Task: estimate the DFT-LDA result for tetragonal Cd2HgS3 (I-4m2).
Answer: average volume per atom 24 A^3/atom

Q: What does SevenNet-0 (machine-learned potential) give for CdMgGa4O8 (F-43m)?
A: The average volume per atom is 11 A^3/atom.

Q: What does SevenNet-0 (machine-learned potential) give for ScIn2AlO6 (R3)?
A: The average volume per atom is 12 A^3/atom.

Task: estimate the PET-OMat-S (machine-learned potential) result for monoclinic HfTiV2O8 (Pm) (biaxially strained by -2% in the (001) plane).
Answer: average volume per atom 17 A^3/atom

Task: estimate the DFT-LDA result for cubic La3Pb (Pm-3m).
Answer: average volume per atom 31 A^3/atom

Task: estimate the PET-OMat-S (machine-learned potential) result for rhombohedral Ta2Nb3C5 (R-3m) (biaxially strained by +1% in the (0001) plane).
Answer: average volume per atom 11 A^3/atom

Task: estimate the PET-MAD-S 1.6 (machine-learned potential) result for orthorhombic LaPt (Cmcm).
Answer: average volume per atom 25 A^3/atom

Task: estimate the PET-OMAD-S (machine-learned potential) result for PtGeSeTe (P4/mmm).
Answer: average volume per atom 21 A^3/atom

Q: What does PET-OMat-S (machine-learned potential) give for trigonal Ge2SiC (P3m1) (under 12 GPa)?
A: The average volume per atom is 16 A^3/atom.

Q: What does PET-OMat-S (machine-learned potential) give for monoclinic hafnium titanate (Cm)?
A: The average volume per atom is 14 A^3/atom.

Task: estimate the SevenNet-l3i5 (machine-learned potential) result for NaLi2CuO2 (I4mm) (+3% biaxial strain in the (001) plane).
Answer: average volume per atom 13 A^3/atom

Q: What does DFT (PBEsol) give for monoclinic TaNbMo3 (Cm) (under uniaxial strain of +1% in the [010] direction)?
A: The average volume per atom is 16 A^3/atom.

Task: estimate the DFT (PBEsol) result for rhombohedral RuCo2Ni2Si10 (R-3m).
Answer: average volume per atom 13 A^3/atom

Task: estimate the DFT (PBEsol) result for hcp Al (P63/mmc) (-0.5% biaxial strain in the (0001) plane).
Answer: average volume per atom 16 A^3/atom
Experiment gives unstrained Al (Fm-3m) a volume of 16.60 Å³/atom (diffraction).

Task: estimate the DFT (r2SCAN) result for orthorhombic PtPd5Si3 (Amm2).
Answer: average volume per atom 14 A^3/atom

Task: estimate the DFT (PBEsol) result for rhombohedral K4CuAs2 (R-3m).
Answer: average volume per atom 35 A^3/atom